- LiMgRhSn in F-43m: LDA elastic stiffness coefficient c44 77.90 GPa, ν (Hill average) 0.299, longitudinal sound velocity vl (polycrystalline) 5.025 km s⁻¹, polycrystalline shear wave velocity 2.693 km s⁻¹, θD^el 359.0 K
- N1 Ti1 Zr2 in P6₃/mmc, no. 194: PET-MAD-S 1.6 (machine-learned potential) elastic stiffness coefficient c44 53.38 GPa, ν (Hill average) 0.255, longitudinal sound velocity vl (polycrystalline) 5.986 km s⁻¹, polycrystalline shear wave velocity 3.430 km s⁻¹, θD^el 441.1 K
- fcc La in Fm-3m: r²SCAN elastic stiffness coefficient c44 14.56 GPa, ν (Hill average) 0.299, longitudinal sound velocity vl (polycrystalline) 2.405 km s⁻¹, polycrystalline shear wave velocity 1.286 km s⁻¹, θD^el 128.5 K [experiment: C44 = 18 GPa (fcc, single crystal, 298 K, metastable fcc phase), Poisson's ratio = 0.28 (fcc, polycrystal, derived from measured elastic moduli), Debye temperature = 142 K (β, low temperature limit); La (P63/mmc): longitudinal speed of sound = 2.8 km/s; La (α, P63/mmc): transverse speed of sound = 1540 m/s]
- As2 In3 Sb1 in I4̄m2, no. 119: GGA-PBEsol elastic stiffness coefficient c44 30.74 GPa, ν (Hill average) 0.298, calculated Vickers hardness (empirical relation) 3.579 GPa, longitudinal sound velocity vl (polycrystalline) 3.827 km s⁻¹, polycrystalline shear wave velocity 2.052 km s⁻¹, θD^el 218.9 K
- Al3 N1 P2 in P3m1, no. 156: GGA-PBEsol elastic stiffness coefficient c44 41.91 GPa, ν (Hill average) 0.299, calculated Vickers hardness (empirical relation) 7.163 GPa, longitudinal sound velocity vl (polycrystalline) 8.014 km s⁻¹, polycrystalline shear wave velocity 4.288 km s⁻¹, θD^el 556.4 K
- Al1 Ir1 Ti1 W1 in F4̄3m, no. 216: r²SCAN elastic stiffness coefficient c44 113.0 GPa, orientationally averaged unscreened plasma frequency 4.872 eV, ρ0λ averaged over transport directions 8.004 10⁻¹⁶ Ω m², ν (Hill average) 0.334, longitudinal sound velocity vl (polycrystalline) 5.140 km s⁻¹, polycrystalline shear wave velocity 2.569 km s⁻¹
- potassium metal in Im3̄m, no. 229, at 6 GPa: GGA-PBEsol elastic stiffness coefficient c44 6.32 GPa, ν (Hill average) 0.426, longitudinal sound velocity vl (polycrystalline) 3.987 km s⁻¹, polycrystalline shear wave velocity 1.428 km s⁻¹, θD^el 140.9 K [experiment: K (Im-3m) at ambient pressure: Debye temperature = 91 K (low-temperature value); K (bcc, Im-3m) at ambient pressure: Poisson's ratio = 0.35 (polycrystal, derived from measured elastic moduli), longitudinal speed of sound = 2600 m/s (293 K), transverse speed of sound = 1230 m/s; K (cubic, Im-3m) at ambient pressure: C44 = 1.88 GPa (single crystal, 295 K)]
- alpha-trimagnesium diantimonide, at 2 GPa: GGA-PBEsol elastic stiffness coefficient c44 20.87 GPa, ν (Hill average) 0.320, longitudinal sound velocity vl (polycrystalline) 4.431 km s⁻¹, polycrystalline shear wave velocity 2.281 km s⁻¹, θD^el 260.8 K [experiment: Mg3Sb2 (P-3m1) at ambient pressure: longitudinal speed of sound = 3.794 km/s (polycrystal, resonant ultrasound spectroscopy), transverse speed of sound = 1.984 km/s (polycrystal, resonant ultrasound spectroscopy), Debye temperature = 241 K (single crystal, calorimetric, T^3 term of low-temperature heat capacity)]